Computed values

Calculations on In3BN4 (P-43m) with DFT-LDA yield a mean atomic volume of 12.2 Å^3/atom.
Calculations on PtSn2 (I4/mcm) with DFT (PBEsol) yield a mean atomic volume of 20.8 Å^3/atom. Experimentally, PtSn2 (Fm-3m) has a volume of 22.19 Å³/atom (diffraction).
With DFT-LDA, we obtain for orthorhombic ordered In0.2Al0.8P0.6As0.4 (Imm2, orthorhombic) (ε_biax = -3.6% in the (001) plane) a mean atomic volume of 21.0 Å^3/atom.
Calculations on GaN (R3m) (+1.6% biaxial strain in the (0001) plane) with r2SCAN+D4 yield a mean atomic volume of 11.5 Å^3/atom. In the lab, unstrained GaN (P63mc) shows a volume of 11.52 Å³/atom (diffraction).
With DFT (PBEsol), we obtain for tetragonal W3Ta4 (I4/mmm, tetragonal) a mean atomic volume of 16.7 Å^3/atom.
With r2SCAN-L, we obtain for chalcopyrite magnesium germanium phosphide a mean atomic volume of 21.9 Å^3/atom.
With DFT-LDA, we obtain for HgInF5 (Cmcm) a mean atomic volume of 13.9 Å^3/atom.
Calculations on rhombohedral Sn6AuNi5 (R-3, rhombohedral) with rev-vdW-DF2 yield a mean atomic volume of 18.1 Å^3/atom.
With HSE03, we obtain for monoclinic TlNa2KBr2Cl2 (P2/m, monoclinic) a mean atomic volume of 30.0 Å^3/atom.
With r2SCAN+rVV10, we obtain for rhombohedral MgB (R-3m, rhombohedral) a mean atomic volume of 12.6 Å^3/atom.
With DFT (PBEsol), we obtain for tetragonal Al2In2ScZr3 (I4mm, tetragonal) a mean atomic volume of 20.0 Å^3/atom.
With r2SCAN+D3(BJ)-ATM, we obtain for triclinic ordered Ba1.5Sr0.5N2Cl (P1, triclinic) a mean atomic volume of 22.4 Å^3/atom.
Calculations on monoclinic SnPbZnMgS4 (P2/m, monoclinic) (under uniaxial strain of -1.2% in the [010] direction) with r2SCAN+rVV10 yield a mean atomic volume of 20.8 Å^3/atom.
With r2SCAN meta-GGA, we obtain for BaAg2As2 (P4/mmm) a mean atomic volume of 23.9 Å^3/atom. Experiment gives BaAg2As2 (I4/mmm) a volume of 23.02 Å³/atom (295 K, diffraction).
Calculations on tetragonal Pt4Ti3 (I4/mmm, tetragonal) (under uniaxial strain of +1.6% in the [100] direction) with r2SCAN meta-GGA yield a mean atomic volume of 16.0 Å^3/atom.
Calculations on tetragonal CuMnIr2Mg8 (P422, tetragonal) with r2SCAN meta-GGA (remark: not the ground state) yield a mean atomic volume of 18.6 Å^3/atom.